Simulation summary

MACE-MPA-0 (machine-learned potential) predicts that Pb$_2$TiSnO$_6$ (Amm2) has an atomic volume of 13.8 Å^3/atom.

PBEsol gives ZrO$_2$ (P4$_2$/nmc) an atomic volume of 11.1 Å^3/atom. Measurements on it find a volume of 11.16 Å³/atom (diffraction).

PET-OMAD-S+D3(BJ) (machine-learned potential) predicts that CdZnSe$_2$ (R3m) ((0001)-plane biaxial strain: -1%) has an atomic volume of 24.1 Å^3/atom.

PBE+D3 gives AlGaF$_6$ (R$\bar{3}$) ((0001)-plane biaxial strain: +1.5%) an atomic volume of 11.4 Å^3/atom.

AM05 gives cubic BaZrO$_3$ (Pm$\bar{3}$m) an atomic volume of 14.8 Å^3/atom. In the lab, BaZrO3 (Pm-3m) shows a volume of 14.73 Å³/atom (diffraction).

r2SCAN+D3(BJ) predicts that SnW$_2$MoS$_8$ (P3m1) has an atomic volume of 19.0 Å^3/atom.

Stillinger-Weber (force field) gives Cd$_3$Hg$_2$Te$_5$ (R3m) (external pressure of 1.5 GPa) an atomic volume of 32.8 Å^3/atom.

r2SCAN predicts that NiSi2 (Fm-3m) (-2% uniaxial strain along [001]) has an atomic volume of 13.0 Å^3/atom. In experiments on unstrained NiSi2 (Fm-3m), the volume is 13.17 Å³/atom (diffraction).

PBE predicts that YFe$_2$Co (R$\bar{3}$m) has an atomic volume of 15.2 Å^3/atom.

vdW-DF-C09 predicts that LaScB2O6 (R-3) (+1.5% uniaxial strain along [11-20]) has an atomic volume of 11.7 Å^3/atom.

PBEsol gives MoFe$_2$Al (Fm$\bar{3}$m) (remark: not the ground state) an atomic volume of 12.1 Å^3/atom.

PBE+D3(BJ) predicts that VSnSe$_2$S$_2$ (P3m1) has an atomic volume of 21.1 Å^3/atom.

BLYP+D3 predicts that niningerite (MgS) has an atomic volume of 18.3 Å^3/atom. In the lab, it shows a volume of 17.61 Å³/atom (diffraction).

SevenNet-0 (machine-learned potential) predicts that SnSi$_3$ (P$\bar{4}$m2) ((110)-plane biaxial strain: +2%) has an atomic volume of 23.7 Å^3/atom.

PBEsol predicts that InAl$_2$PAs$_2$ (I$\bar{4}$m2) (external pressure of 0.5 GPa) has an atomic volume of 23.4 Å^3/atom.

SevenNet-0 (machine-learned potential) gives BaSrAl$_8$ (Cmmm) an atomic volume of 23.1 Å^3/atom.

SevenNet-0 (machine-learned potential) gives TiMo$_2$Si$_2$C$_5$ (R3m) an atomic volume of 11.8 Å^3/atom.

rigid-ion Morse (force field) predicts that ZnSnO$_3$ (R32) ((0001)-plane biaxial strain: -1.2%) has an atomic volume of 11.0 Å^3/atom.

MACE-MPA-0 (machine-learned potential) gives NbNiAl2 (I-4m2) (+2% uniaxial strain along [100]) an atomic volume of 14.9 Å^3/atom.

CHGNet 0.3.0 (machine-learned potential) gives bcc Sb an atomic volume of 27.4 Å^3/atom. In the lab, Sb (R-3m) shows a volume of 29.99 Å³/atom (78 K, diffraction).

PBEsol gives Co$_3$Ni$_2$Si$_{10}$ (C2/m) (uniaxially strained by -2% along [100]) an atomic volume of 12.5 Å^3/atom.

PBEsol predicts that AlNbCSi (R3m) has an atomic volume of 13.1 Å^3/atom.

PBE gives Ca$_3$Zr$_3$Sn$_2$C$_2$ (P$\bar{4}$m2) an atomic volume of 21.5 Å^3/atom.

MACE-MPA-0 (machine-learned potential) predicts that GeSiO$_4$ (C222$_1$) has an atomic volume of 15.7 Å^3/atom.

MACE-MPA-0+D3(BJ) (machine-learned potential) gives Ga$_5$P$_4$As (R3m) (external pressure of 2 GPa) an atomic volume of 20.3 Å^3/atom.

GFN1-xTB (tight binding) predicts that InGaP2 (P3m1) has an atomic volume of 24.1 Å^3/atom.

PET-MAD-S 1.6 (machine-learned potential) predicts that Cd$_5$S$_4$Te (R$\bar{3}$m) has an atomic volume of 21.6 Å^3/atom.

MACE-MPA-0 (machine-learned potential) gives TaV2MoCN3 (P3m1) an atomic volume of 9.8 Å^3/atom.

PBE predicts that Tb$_3$Co$_8$Sn$_4$ (P6$_3$mc) has an atomic volume of 17.1 Å^3/atom.

PET-OMat-S (machine-learned potential) predicts that TiPdSi$_2$ (Pmc2$_1$) ((001)-plane biaxial strain: +1.5%) has an atomic volume of 15.1 Å^3/atom.

r2SCAN predicts that Sr$_2$FeWO$_6$ (Fm$\bar{3}$m) has an atomic volume of 12.5 Å^3/atom. Measurements on Sr2FeWO6 (P21/c) find a volume of 12.57 Å³/atom (diffraction).

PBE+D3 predicts that SrBiS2F (P4/nmm) has an atomic volume of 22.9 Å^3/atom. Experiment gives it a volume of 22.98 Å³/atom (300 K, diffraction).